First-principles data

Within PET-OMat-S (machine-learned potential), ScNbCo2Sn2 (R3m) (remark: without LO-TO splitting) is found to have a top zone-centre optical mode of 245 cm⁻¹. Within PET-MAD-S 1.6 (machine-learned potential), Ga₄Al₃N₇ (R3m) (remark: without LO-TO splitting) is found to have a top zone-centre optical mode of 814 cm⁻¹. Within revPBE, silver chloride (P6₃mc) (remark: without LO-TO splitting) is found to have a top zone-centre optical mode of 176 cm⁻¹. Measurements on AgCl (Fm-3m) find a highest zone-centre phonon of 119 cm⁻¹ (25 K, far-infrared reflection). rock-salt HfN (Fm-3m) was studied in LAK (remark: without LO-TO splitting), where its top zone-centre optical mode equals 488 cm⁻¹. ZrTi2 (P6/mmm) (+1.5% biaxial strain in the (0001) plane, other dimensions held) was studied in SevenNet-0 (machine-learned potential) (remark: without LO-TO splitting), where its top zone-centre optical mode equals 124 cm⁻¹. W₂Ta (P3̄m1) was studied in EAM (force field) (remark: without LO-TO splitting), where its top zone-centre optical mode equals 186 cm⁻¹. HfSSe (P-3m1) (at 2 GPa) was studied in rev-vdW-DF2 (remark: without LO-TO splitting), where its top zone-centre optical mode equals 323 cm⁻¹. γ-titanium monohydride (P4₂/mmc) was studied in WC (remark: without LO-TO splitting), where its top zone-centre optical mode equals 1463 cm⁻¹. Within GGA-PBEsol, YAlN2 (R-3m) (remark: without LO-TO splitting) is found to have a top zone-centre optical mode of 622 cm⁻¹. B₂S₂Te (I4₁md) was studied in GGA-PBE (remark: without LO-TO splitting), where its top zone-centre optical mode equals 757 cm⁻¹. Within rSCAN, lonsdaleite silicon (remark: without LO-TO splitting) is found to have a top zone-centre optical mode of 514 cm⁻¹. When it is measured, the highest zone-centre phonon is 516 cm⁻¹ (4-layer polytype, powder, Raman at room temperature). Within GGA-PBEsol, In₂GaAsSb₂ (Imm2) (remark: without LO-TO splitting) is found to have a top zone-centre optical mode of 220 cm⁻¹. Ga₅P₂As₂Sb (Cm) was studied in PET-OMAD-S+D3(BJ) (machine-learned potential) (remark: without LO-TO splitting), where its top zone-centre optical mode equals 363 cm⁻¹. Within SevenNet-0 (machine-learned potential), LaYGa₂O₆ (P3̄m1) (remark: without LO-TO splitting) is found to have a top zone-centre optical mode of 697 cm⁻¹. Within EAM (force field), Mo₃TaCo₁₂ (R3̄m) (remark: without LO-TO splitting) is found to have a top zone-centre optical mode of 296 cm⁻¹. Within GGA-PBE, cadmium germanium nitride (P3m1) (remark: without LO-TO splitting) is found to have a top zone-centre optical mode of 801 cm⁻¹. iron platinum (Pm3̄m) (on the lattice of FeCo) was studied in GGA-PBE (remark: doubtful; without LO-TO splitting), where its top zone-centre optical mode equals 281 cm⁻¹. Hf₃ZrO₈ (Amm2) (+1% uniaxial strain along [001]) was studied in GGA-PBEsol (remark: without LO-TO splitting), where its top zone-centre optical mode equals 684 cm⁻¹. Within MACE-MPA-0 (machine-learned potential), Li2TaNbO6 (Pmm2) (remark: without LO-TO splitting) is found to have a top zone-centre optical mode of 842 cm⁻¹. Within PET-OMat-S (machine-learned potential), Y₃Al₂InN₆ (P31m) (remark: without LO-TO splitting) is found to have a top zone-centre optical mode of 667 cm⁻¹. Within GGA-PBE, fcc lanthanum trihydride (-0.5% uniaxial strain along [110]) (remark: without LO-TO splitting) is found to have a top zone-centre optical mode of 940 cm⁻¹. Within PET-MAD-S 1.6 (machine-learned potential), Hf₂Zr₂C₃N (R3̄m) (remark: without LO-TO splitting) is found to have a top zone-centre optical mode of 648 cm⁻¹. Within MACE-MPA-0 (machine-learned potential), TiHf₂NbS₈ (Cmm2) (remark: without LO-TO splitting) is found to have a top zone-centre optical mode of 373 cm⁻¹. Ru2Rh3CoAl6 (Pmmm) was studied in GGA-PBE (remark: without LO-TO splitting), where its top zone-centre optical mode equals 381 cm⁻¹.